First-principles data

HLE16 run on AuAg3TeSe (space group R3), -1.6% isotropic strain within the (0001) plane finished: calculated E_gap = 0.83 eV
HSE06 run on ZnMgO2 (space group I41/amd), -2.4% [001] uniaxial strain finished: calculated E_gap = 3.94 eV [experiment: ZnMgO2 (alloy, P63mc): band gap = 4.5 eV (film)]
HSE06 run on GeSiO4 (space group C2221) finished: calculated E_gap = 6.45 eV
HSE06 run on CuInTe2 (space group I-42d), -3% uniaxial strain along [100], other dimensions held finished: calculated E_gap = 1.05 eV [experiment: unstrained CuInTe2 (I-42d): band gap = 1.06 eV]